Calculated properties

Ni₁₂AlAgCu₂ (P1̄) / EAM (force field) / volume per atom 11.7 Å3/atom
C₁₈H₁₆S₂ (P2₁/c), 4.5 GPa / PBEsol+D3 / average electron effective mass 2.32 mₑ
Ni₃Au₂AgBi₂ (Amm2) / PET-OMat-S (machine-learned potential) / volume per atom 18.4 Å3/atom
WRu₃ (Imm2) / PET-OMat-S (machine-learned potential) / formation energy per atom -0.02 eV/atom
Ti₃Mg (Pm3̄m) / MACE-MPA-0 (machine-learned potential) / frequency of the lowest Γ-point optical mode (negative values denote imaginary frequencies) 103.6 cm^-1
orthorhombic lanthanum tantalate, +3% uniaxial strain parallel to [100] / r2SCAN / maximum first-shell bond length around tantalum 2.066 Å / ⟨ε_⊥⟩ -0.957 %
L12 Mn3Ge (Pm-3m) / GAM / theoretical electronic band gap 0.00 eV [experimental value: Mn3Ge (phase not stated): band gap = 0 eV (a metal, no gap)]
Pb₂SeS₃ (Pma2) / r2SCAN (remark: doubtful: the gap is so narrow that the bands may be inverted) / orientationally averaged effective hole mass (harmonic average) 0.203 mₑ
ScAgZrSe₄ (Imma) / PET-OMat-S (machine-learned potential) / volume per atom 25.7 Å3/atom
AgAl2S4 (P-42m) / PBEsol / formation energy per atom -0.73 eV/atom
La4NiPdN4 (Cmmm), +1.2% biaxial strain in the (001) plane / HSE06 (remark: doubtful: the average over energy may be far from the value at the Fermi level itself, and can even change the other way) / electronic density of states near the Fermi level (within about 0.2 eV) 0.036 states/eV per atom
MnCoPd₂ (C2/m), fixed MnCoNi₂ cell / LDA / net spin moment 0.00 μB per atom
BaNb2O6 (Pmma), +1.6% biaxial strain in the (010) plane / PET-MAD-S 1.6+D3(BJ) (machine-learned potential) / volume per atom 14.3 Å3/atom [experimental value: unstrained BaNb2O6 (P21/c): volume = 13.86 Å³/atom (diffraction)]
C₆H₆O₇ (P2₁2₁2₁), 1 GPa / r2SCAN+D3(BJ) (remark: doubtful) / orientationally averaged effective hole mass (harmonic average) 7.657 mₑ
MoCo5 (Cmmm) / BEEF-vdW / formation energy per atom 0.08 eV/atom
GaAlP2 (C2/m) / GFN1-xTB (tight binding) / volume per atom 23.1 Å3/atom
Fe6BGe2 (P-62m) / r2SCAN / elastic modulus C13 136.6 GPa / elastic modulus C33 253.4 GPa / elastic modulus C44 110.1 GPa / maximum spin magnetic moment on a single atom 2.557 Bohr magnetons / Poisson's ratio ν_H in the Hill approximation 0.296 / polycrystalline longitudinal sound velocity 6.049 km s⁻¹
Cu₃AsS₄ (P4̄3m) / r2SCAN+D4 / electronic density of states near the Fermi level (within about 0.2 eV) 0.270 states/eV per atom
NbPt₄S₄Se₆ (P3m1) / rev-vdW-DF2 / formation energy per atom -0.50 eV/atom
Sr2AlTaO6 (P4/mmm), P4/mmm order with 67% unlike pairs / PBEsol / optical absorption threshold at 10 per micron 3.713 eV / optical reflectivity at a wavelength of 589 nm 15.58 % / index of refraction at 589 nm 2.304 / absorption index k at 589 nm 0.000 / index of refraction at 193 nm 2.030 / absorption index k at 193 nm 0.605
Zr₂OsSi₂ (C2/m) / PBEsol / volume per atom 16.7 Å3/atom
Ti₃Ru (Immm) / PBEsol / volume per atom 15.2 Å3/atom
SrBa2YTe4 (P2/m), on the lattice of SrCa2YTe4 / HSE06 / elastic Debye temperature θ_D 227.7 K
NaLiSc₂S₄ (P3m1), biaxial ε_∥ = -3%, (0001) plane / sX-LDA / theoretical E_g (direct) 3.053 eV
C₂H₄N₂Te₂ (P2₁/c), fixed C₂H₄N₂Se₂ cell / HSE06+D3 (remark: doubtful) / orientationally averaged effective hole mass (harmonic average) 0.773 mₑ
Hf₄Fe₄Ir₂Rh₂AlIn₃ (Fmm2) / HSE06 / volume per atom 15.5 Å3/atom
Ba₂Ga₃Al₄Ge (P4̄m2), +4.5% biaxial strain in (001), no Poisson relaxation / PBEsol / electronic density of states near the Fermi level (within about 0.2 eV) 0.294 states/eV per atom / strain energy per atom 32.89 meV/atom / average of the two in-plane principal stresses (tension taken as positive) 4.690 GPa
LuAu2 (P6/mmm), +3.6% uniaxial strain along [0001], other dimensions held / vdW-DF-cx / frequency of the lowest Γ-point optical mode (negative values denote imaginary frequencies) 45.92 cm^-1
Sr₂LuFeO₆ (Fm3̄m) / r2SCAN / volume per atom 12.7 Å3/atom
rhombohedral double perovskite Ba₂BiTaO₆, -0.8% uniaxial strain parallel to [112̄0] / r2SCAN (remark: doubtful: the cells may differ in a second way, such as a distortion that only some of them made, so their differences needn't come from the stated change) / orientationally averaged effective hole mass (harmonic average) 0.418 mₑ
Pt₂Si₃ (P6₃/mmc), biaxial ε_∥ = +1%, (101̄0) plane / HSE06 / electronic density of states near the Fermi level (within about 0.2 eV) 0.213 states/eV per atom
cubic K₂SnI₆ / HSE03 / theoretical electronic band gap 0.61 eV